formula; symmetry; case; experiment; theory; remark; calculated energy gap [eV]
tetragonal LaNiPdAs₂; I4̄m2, no. 119; -; -; HSE06 hybrid DFT; -; 0.00
trigonal ZrV₅O₃; P31m, no. 157; -; -; r2SCAN meta-GGA; -; 0.00
monoclinic Pd₂Cl₅F₃; Cm, no. 8; -; -; HSE06 hybrid DFT; -; 1.24
hexagonal YHBrI; P6₃mc, no. 186; under uniaxial strain of -1% in the [0001] direction; -; r2SCAN+D3(BJ); -; 3.51
trigonal Hf₄VS₆Se₄; P3m1, no. 156; -; -; HSE06+D3(BJ); doubtful: the run may have ended in a false, metastable or unconverged electronic or spin state; 0.00
rhombohedral Ca₂LaP₂; R3̄m, no. 166; -; -; DFT-LDA; -; 0.00
tetragonal MgSnN₂; I4̄2d, no. 122; -; MgSnN2 (alloy, Fm-3m): band gap 2.3 eV; r2SCANh; -; 2.17
trigonal Cd₃Hg₂Zn₃S₈; P3m1, no. 156; 1.5 GPa; -; RS-DDH; -; 1.75
tetragonal TaAgGa₂; P4/mmm, no. 123; -; -; optB86b-vdW; -; 0.00
Sc2AlN3; C2/c; -; -; HSE06 hybrid DFT; -; 1.64
monoclinic In₃GaP₂Sb₂; C2, no. 5; biaxially strained by +2% in the (100) plane; -; r2SCAN+D4; -; 0.31
orthorhombic Zr₃NiO; Cmcm, no. 63; under biaxial strain of +2% in the (001) plane, other dimensions fixed; -; HISS; -; 0.00
CuBi3O6; P2/m; -; -; r2SCAN-L; -; 0.65
Na4BaAs2; R-3m; -; -; AM05; -; 0.55
Hf3Pd3CuAu2In3; Imm2; -; -; r2SCAN meta-GGA; -; 0.00
Cd4SSe2Te; P4mm; -; -; HSE06 hybrid DFT; -; 0.00